{"compound": "vacancy-ordered double perovskite cesium hexachlorostannate", "space_group": "Fm-3m", "method": "DFT-PBEsol", "volume [Å³ per atom]": 30.8, "lab value": "volume = 30.77 Å³/atom (diffraction)"}
{"compound": "ordered Mg0.25Cd0.75Se0.5S0.5", "space_group": "Pm", "method": "DFT-PBE", "volume [Å³ per atom]": 27.4}
{"compound": "ε-Au3In", "method": "SevenNet-0 (machine-learned potential)", "volume [Å³ per atom]": 19.0, "lab value": "volume = 17.98 Å³/atom (diffraction)"}
{"compound": "Al2AsP", "space_group": "P21/m", "method": "PET-OMAD-S (machine-learned potential)", "volume [Å³ per atom]": 22.4}
{"compound": "ordered Sn0.5Ge0.5", "space_group": "F-43m", "method": "MACE-MPA-0 (machine-learned potential)", "volume [Å³ per atom]": 28.5}
{"compound": "La6YLuO12", "space_group": "R-3", "method": "MACE-MPA-0 (machine-learned potential)", "volume [Å³ per atom]": 17.6}
{"compound": "Hf2ZrSnSi4O16", "space_group": "P-4m2", "method": "DFT-PBEsol", "volume [Å³ per atom]": 10.8}
{"compound": "CoZnOS", "space_group": "P3m1", "method": "DFT-PBEsol", "volume [Å³ per atom]": 14.5}
{"compound": "B20 manganese monosilicide", "space_group": "P213", "method": "MACE-MPA-0 (machine-learned potential)", "volume [Å³ per atom]": 11.8, "lab value": "volume = 11.82 Å³/atom (diffraction)"}
{"compound": "Hf6Al2CN", "space_group": "C2/m", "method": "DFT-PBEsol", "volume [Å³ per atom]": 16.7}
{"compound": "Ge5STe4", "space_group": "Cm", "method": "PET-OMat-S (machine-learned potential)", "volume [Å³ per atom]": 27.1}
{"compound": "LaScGe", "space_group": "I4/mmm", "method": "DFT-PBEsol", "volume [Å³ per atom]": 24.8}
{"compound": "Mn2V2O7", "space_group": "C2/m", "method": "DFT (LDA)", "volume [Å³ per atom]": 11.5, "lab value": "volume = 12.85 Å³/atom (diffraction)"}
{"compound": "ordered In0.5Al0.5As0.75Sb0.25", "space_group": "Amm2", "method": "PET-OMAD-S (machine-learned potential)", "volume [Å³ per atom]": 26.9}
{"compound": "Cu6ZnBi", "space_group": "P-6m2", "method": "SevenNet-l3i5 (machine-learned potential)", "volume [Å³ per atom]": 14.3}
{"compound": "Y4P3S", "space_group": "Pm-3m", "method": "SevenNet-0 (machine-learned potential)", "volume [Å³ per atom]": 22.5}
{"compound": "ordered Pb3Cd0.5Hg0.5SeTe3", "space_group": "Imm2", "method": "DFT-PBE", "volume [Å³ per atom]": 34.5}
{"compound": "Rb2SnBrCl5", "space_group": "I4mm", "method": "DFT-PBE", "volume [Å³ per atom]": 32.7}
{"compound": "alpha-GeTe", "space_group": "R3m", "method": "SCAN", "volume [Å³ per atom]": 26.6, "lab value": "GeTe (Fm-3m): volume = 26.81 Å³/atom (diffraction)"}
{"compound": "ordered Na0.5Li0.5Si2N3", "space_group": "Cm", "method": "DFT-PBE", "volume [Å³ per atom]": 10.4}
{"compound": "ordered Hf0.5Zr3.5C3N", "space_group": "C2/m", "method": "DFT-PBEsol", "volume [Å³ per atom]": 12.4}
{"compound": "CdHgSeTe", "space_group": "P3m1", "method": "DFT-PBE", "volume [Å³ per atom]": 33.3}
{"compound": "Ga2AlPAs2", "space_group": "Cm", "method": "DFT (r2SCAN)", "volume [Å³ per atom]": 21.9}
{"compound": "FeNi6", "space_group": "C2/m", "method": "PET-OMat-S (machine-learned potential)", "volume [Å³ per atom]": 10.9}